* K2Ti2O5 (010) surface (C2/m), 5.7 Å film: GGA-PBEsol electron affinity 1.77 eV
* MgBe2P2 (11-20) surface (P-3m1), 12.7 Å film: PBEsol+D3(BJ) electron affinity 3.94 eV
* MgCd2Se3 (11-20) surface (P-3m1), 7.9 Å film: GGA-PBEsol electron affinity 4.72 eV
* Cd2ZnS2Te (11-20) surface (P3m1), 6.2 Å film: LDA electron affinity 3.95 eV
* B2PSb (R3m), (11-20) surface, 6.9 Å film: r²SCAN electron affinity 4.69 eV
* Cu2O (Pn-3m), (311) surface, 7.6 Å film: HISS electron affinity 5.01 eV [lab value: Cu2O (cuprite, Pn-3m): electron affinity = 3.2 eV]
* Pb2Bi2S5 (P-3m1), sheet, 1 layer: HSE06 electron affinity 5.13 eV
* Ta2WMoO11 (R3m), sheet, 2 layers: HLE17 (remark: doubtful) electron affinity 8.06 eV
* ordered Hf0.25Zr0.75S2 (R-3m), sheet, 1 layer: HSE12 electron affinity 5.00 eV
* PBr5 (Pbcm), (010) surface, 8.8 Å film: GGA-PBEsol electron affinity 4.32 eV
* GaAlS3 (Cmc21), sheet, 1 layer: LDA electron affinity 4.11 eV
* SrMgZn2F8 (010) surface (Cmmm), 10.6 Å film: r²SCAN electron affinity 2.62 eV